When ordered Si$_{0.5}$Ge$_{0.5}$O$_2$ (P2$_1$/c, No. 14) ((001) in-plane biaxial strain of +2.25%) is calculated with PBE, the mean electron effective mass is 0.32 m_e.

When ordered Cd$_{0.5}$Zn$_{0.5}$SnO$_2$ (P4mm, No. 99) is calculated with rVV10, the formation energy is -1.2 eV/atom.

We ran PBE on MnFePd (I4mm, No. 107) and found that its density of states within about 0.4 eV of the Fermi level is 1.153 states/eV per atom and its largest spin moment on one atom is 2.554 μB.

When MoPt$_5$ (Cm, No. 8) is calculated with LDA, the density is 20.13 g/cm³, the mean distance to the nearest neighbour is 2.698 Å, the lattice constant a is 10.26 Å, the lattice constant b is 2.753 Å, the lattice constant c is 6.497 Å and the β of the conventional cell is 105.7 °.

When Sr$_2$TiSnO$_6$ (P4mm, No. 99) is calculated with LDA, the mean electron effective mass is 2.89 m_e.

We ran PBE on RuIr3O8 (R-3) and found that its lattice constant a is 6.951 Å, its lattice constant c is 8.505 Å, its density is 11.28 g/cm³, its mean distance to the nearest neighbour is 2.005 Å, its shortest distance from O to its first shell of neighbours is 2.001 Å and its longest distance from O to its first shell of neighbours is 2.019 Å.

When CaMg$_2$Bi$_2$ (P$\bar{3}$m1, No. 164) is calculated with PBE, the hole mass (harmonic mean over directions) is 0.101 m_e. In the lab, it shows a hole mass of 0.46 m_e (single crystal, density-of-states mass from room-temperature Seebeck and Hall data).

We ran PBE+D3(BJ) on ε-InSe (P$\bar{6}$m2, No. 187) and found that its elastic constant C33 is 33.20 GPa and its elastic constant C44 is 10.31 GPa.

We ran HSE06@PBE on NaBiSe$_2$ (R$\bar{3}$m, No. 166) and found that its theoretical smallest direct gap is 1.829 eV.

When HfZrTiN$_3$ (P3m1, No. 156) ((0001) in-plane biaxial strain of +0.8%) is calculated with LDA, the volume is 11 Å³/atom.

When NiGa2Se4 (I-42m) (-0.5% biaxial strain in the (001) plane) is calculated with PBE, the density of states within about 0.2 eV of the Fermi level is 0.608 states/eV per atom, the spin polarisation near the Fermi level is -61.06 %, the largest spin moment on one atom is 1.065 μB, the energy relative to the unstrained cell is 0.247 meV/atom and the mean in-plane stress, positive in tension is -0.291 GPa.

We ran GFN1-xTB (tight binding) on fcc Ir and found that its shear modulus (Hill average) is 112.3 GPa, its Young's modulus (Hill average) is 286.8 GPa, its elastic constant C11 is 356.7 GPa, its elastic constant C12 is 143.1 GPa, its elastic constant C44 is 116.1 GPa and its Poisson's ratio (Hill average) is 0.277. Experiment gives Ir (Fm-3m) a shear modulus of 220.41 GPa (298 K, average of experimental values), a Young's modulus of 524 GPa (bulk value), a C11 of 580 GPa (fcc, 298 K), a C12 of 252 GPa (0 K), a C44 of 256 GPa (single crystal, 300 K) and a Poisson's ratio of 0.26 (fcc, 298 K, annealed).

We ran PBEsol on AgGa$_3$ (Cmmm, No. 65) and found that its density of states within about 0.2 eV of the Fermi level is 0.356 states/eV per atom and its mean Fermi velocity is 11.34 10⁵ m/s.

We ran LDA on TaMoS$_4$ (P$\bar{6}$m2, No. 187) (remark: doubtful: it includes the strain energy of another functional's geometry) and found that its formation energy is -1.1 eV/atom.

When Sb (P4/mmm) is calculated with PBEsol, the volume is 29 Å³/atom. Measurements on Sb (R-3m) find a volume of 30.14 Å³/atom (diffraction).

We ran PBEsol on InGa2As2Sb (Imm2) (-1% biaxial strain in the (001) plane) and found that its lowest optical phonon at the zone centre (negative if imaginary) is 41.43 cm⁻¹.